According to PET-OMAD-S (machine-learned potential), tetragonal Sr$_{2}$TiSnO$_{6}$ (P4/mmm) (at 9 gigapascals) has a volume per atom of 12.0 Å^3/atom.
According to r2SCAN+D3(BJ), 2H ε-GaSe has a volume per atom of 24.5 Å^3/atom. As measured, GaSe (P-6m2) has a volume of 24.14 Å³/atom (diffraction).
At the PET-OMat-S (machine-learned potential) level, Zn₃SSeTe (P3m1, No. 156) shows a volume per atom of 24.4 Å^3/atom.
At the PBE level, TaVC2 (P-6m2) shows a volume per atom of 12.1 Å^3/atom.